Simulation summary

LaTiBiO₆ (#149) by WC => volume 14.2 Å³ per atom
Hf₂TiN (#194) by HSE (remark: without LO-TO splitting) => highest zone-center phonon frequency 510 cm⁻¹
K₂MgGeO₄ (#82) by BLYP (remark: doubtful: it includes the strain energy of another functional's geometry) => formation energy -2.11 eV per atom
C16 Zr2Ni (I4/mcm), +1.5% uniaxial strain along [110] by HSE => density of states within about 0.2 eV of the Fermi level 0.651 states/eV per atom, energy relative to the unstrained cell 0.370 meV/atom, uniaxial stress, positive in tension 0.290 GPa
Ba2OsBiO6 (R-3) by r²SCAN (remark: not the ground state) => net magnetic moment 0.30 μB per atom
Rb₂Ra₂O₃ (#12) by GGA-PBEsol => shear modulus (Hill average) 13.41 GPa, Young's modulus (Hill average) 34.51 GPa, Poisson's ratio (Hill average) 0.287, longitudinal speed of sound in a polycrystal 2.725 km/s, transverse speed of sound in a polycrystal 1.490 km/s, elastic Debye temperature 166.2 K
B4P3N (Imm2), +3% biaxial strain in the (010) plane, other dimensions held by evGW@r²SCAN => calculated smallest direct gap 1.466 eV
lithium tetraiodoaluminate (#82), -0.5% (100) biaxial strain by HSE => lowest optical phonon at the zone centre (negative if imaginary) 25.28 cm⁻¹
AlBiCl₆ (#149) by HSE06+D3 => lowest optical phonon at the zone centre (negative if imaginary) 24.59 cm⁻¹
TaAl (P63/mmc) by PET-OMAD-S (machine-learned potential) => volume 16.7 Å³ per atom
LaZn₂ (#191) by GGA-PBEsol => volume 21.5 Å³ per atom [experiment: LaZn2 (Imma): volume 23.00 Å³/atom (diffraction)]
Mg₃ZrAu₄ (#229), at the lattice parameters of Mg₃ZrIr₄ by HSE => density of states within about 0.2 eV of the Fermi level 0.418 states/eV per atom